Computed values

Experiment gives TmNi4In (F-43m) a volume of 14.25 Å³/atom (diffraction). DFT-r2SCAN gives TmNi4In (space group #216) a volume of 13.9 Å³ per atom.
GW (G₀W₀@r2SCAN) gives K2PtH4 (space group P42/mnm) a calculated VBM–CBM gap of 5.78 eV.
r2SCAN+U predicts that MnVO4 (space group C2/m) has an average manganese spin moment with its induced spin polarisation included of 4 Bohr magnetons.
DFT-r2SCAN gives Mg2PdIn2 (space group #141) an interband part of Im ε(ω) at a photon energy of 3 eV of 6.5 and an interband part of Im ε(ω) at a photon energy of 5 eV of 2.9.
DFT-r2SCAN predicts that La2CoPtN (space group #123) has a bare Drude plasma energy of 3.47 eV, a lowest volume plasmon energy E_p of 10.60 eV, a percentage of solar radiation absorbed by an opaque slab of 48 %, a VLT (10 nm film) of 32 % and an absorptive part ε_2 of the interband dielectric function averaged from 800 to 2500 nm of 28.
DFT-r2SCAN gives calcium thioaluminate (space group #62) an electron density-of-states effective mass of 1.5 mₑ, a conduction-band effective DOS at 300 K of 4.8e+19 cm⁻³, a splitting between the lowest and second-lowest conduction bands of 0.00 eV, a hole effective mass of 0.95 mₑ, a hole density-of-states effective mass of 1.2 mₑ and an effective density of states for holes at T = 300 K of 3.5e+19 cm⁻³.
r2SCAN+rVV10 gives LiRuCl2F4 (space group #113) an EFG V_zz (Li) of -0.056 ×10²¹ V/m², an electric field gradient asymmetry η at the lithium nucleus of 0.62, a magnitude of e²qQ/h at the Li site of 0.054 MHz, a highest Li NQR frequency of 0.029 MHz, an EFG V_zz (Ru) of 0.51 ×10²¹ V/m² and an electric field gradient asymmetry η at the ruthenium nucleus of 0.80.
r2SCAN+U+rVV10 predicts that Cs5CrCl8 (space group #65) has an average QTAIM charge of Cs of 0.87 e, an average QTAIM charge of Cr of 1.69 e and an average QTAIM charge of Cl of -0.75 e.